{"formula": "BeHgGeS4", "sg": "I-4", "xc": "hybrid DFT (HSE06)", "atomic volume [Å^3/atom]": 21}
{"formula": "Ti6O", "sg": "P-31m", "xc": "BEEF-vdW", "atomic volume [Å^3/atom]": 15, "measured": "volume = 15.43 Å³/atom (diffraction)"}
{"formula": "TaMoW6", "sg": "P4/mmm", "xc": "DFT (r2SCAN)", "atomic volume [Å^3/atom]": 16}
{"formula": "In5P2AsSb2", "sg": "I-4m2", "xc": "r2SCAN+SOC", "atomic volume [Å^3/atom]": 30}
{"formula": "Li3NbO4", "sg": "I4/mmm", "xc": "DFT (r2SCAN)", "atomic volume [Å^3/atom]": 9, "measured": "Li3NbO4 (C2/m): volume = 9.39 Å³/atom (20 K, diffraction)"}
{"formula": "K2AsBr5", "sg": "C2", "xc": "MACE-MPA-0 (machine-learned potential)", "atomic volume [Å^3/atom]": 43}
{"formula": "InGa3PSb3", "sg": "P3m1", "case": "-1% uniaxial strain along [0001]", "xc": "PET-OMat-S (machine-learned potential)", "atomic volume [Å^3/atom]": 29}
{"formula": "Rb2As2Cl3F5", "sg": "P1", "xc": "DFT (r2SCAN)", "atomic volume [Å^3/atom]": 26}
{"formula": "CaWO4", "sg": "I41/a", "xc": "PET-MAD-S 1.6 (machine-learned potential)", "atomic volume [Å^3/atom]": 13, "measured": "volume = 13.04 Å³/atom (298 K, diffraction)"}
{"formula": "CuAgCdSiSe2Te2", "sg": "P1", "xc": "DFT (r2SCAN)", "atomic volume [Å^3/atom]": 27}
{"formula": "La2NiP2", "sg": "I4/mmm", "xc": "DFT-PBEsol", "atomic volume [Å^3/atom]": 24}
{"formula": "Ca5MgSSe5", "sg": "Cm", "xc": "N12", "atomic volume [Å^3/atom]": 24}
{"formula": "cubic CaSnO3", "xc": "OFR2", "atomic volume [Å^3/atom]": 13, "measured": "volume = 10.97 Å³/atom (diffraction)"}
{"formula": "La6LuScO2", "sg": "Fm-3m", "case": "+0.5% biaxial strain parallel to (001)", "xc": "HISS+SOC", "atomic volume [Å^3/atom]": 28}
{"formula": "alpha-Zn2V2O7", "sg": "C2/c", "case": "-1% uniaxial strain along [001]", "xc": "DFT (r2SCAN)", "atomic volume [Å^3/atom]": 13, "measured": "unstrained Zn2V2O7 (C2/m): volume = 12.71 Å³/atom (diffraction)"}
{"formula": "Al2B3N5", "sg": "R3m", "case": "-0.75% biaxial strain parallel to (0001)", "xc": "PET-MAD-S 1.6 (machine-learned potential)", "atomic volume [Å^3/atom]": 8}
{"formula": "B2 IrAl", "sg": "Pm-3m", "xc": "DFT (LDA)", "atomic volume [Å^3/atom]": 13}
{"formula": "TaWSe3S", "sg": "Pm", "xc": "BEEF-vdW", "atomic volume [Å^3/atom]": 22}
{"formula": "Ag4CuAl5", "sg": "P-6m2", "xc": "DFT (r2SCAN)", "atomic volume [Å^3/atom]": 16}
{"formula": "HfZr2S4Se2", "sg": "P-3m1", "xc": "DFT (LDA)", "atomic volume [Å^3/atom]": 22}
{"formula": "Sc6AlN7", "sg": "Immm", "case": "+0.8% biaxial strain parallel to (001)", "xc": "PET-OMAD-S (machine-learned potential)", "atomic volume [Å^3/atom]": 11}
{"formula": "NbMo3S2Se6", "sg": "P3m1", "xc": "HSE06+D3(BJ)", "atomic volume [Å^3/atom]": 19}
{"formula": "Sn2S3Se", "sg": "C2/m", "xc": "rVV10", "atomic volume [Å^3/atom]": 25}
{"formula": "Sn2GeSi", "sg": "C2", "xc": "rev-vdW-DF2", "atomic volume [Å^3/atom]": 28}
{"formula": "Sc2ZnGa", "sg": "Fm-3m", "xc": "DFT (LDA)", "atomic volume [Å^3/atom]": 17}
{"formula": "ZrMnCoGe", "sg": "F-43m", "case": "-3% biaxial strain parallel to (001)", "xc": "DFT (r2SCAN)", "atomic volume [Å^3/atom]": 13}
{"formula": "Al5P3Se3", "sg": "Pmm2", "xc": "MACE-MPA-0 (machine-learned potential)", "atomic volume [Å^3/atom]": 23}
{"formula": "ZnO2", "sg": "Pa-3", "case": "-1.5% biaxial strain parallel to (001)", "xc": "SevenNet-l3i5 (machine-learned potential)", "atomic volume [Å^3/atom]": 10}
{"formula": "Lu3ScIn4", "sg": "I4/mmm", "xc": "PET-MAD-S 1.6 (machine-learned potential)", "atomic volume [Å^3/atom]": 24}
{"formula": "Rb2CdF2I2", "sg": "I4/mmm", "xc": "WC", "atomic volume [Å^3/atom]": 28}
{"formula": "Sn2Si2CGe3", "sg": "Amm2", "xc": "hybrid DFT (HSE06)", "atomic volume [Å^3/atom]": 21}
{"formula": "Ni2In-type MnPtGa", "xc": "DFT-PBEsol", "atomic volume [Å^3/atom]": 14, "measured": "volume = 15.08 Å³/atom (diffraction)"}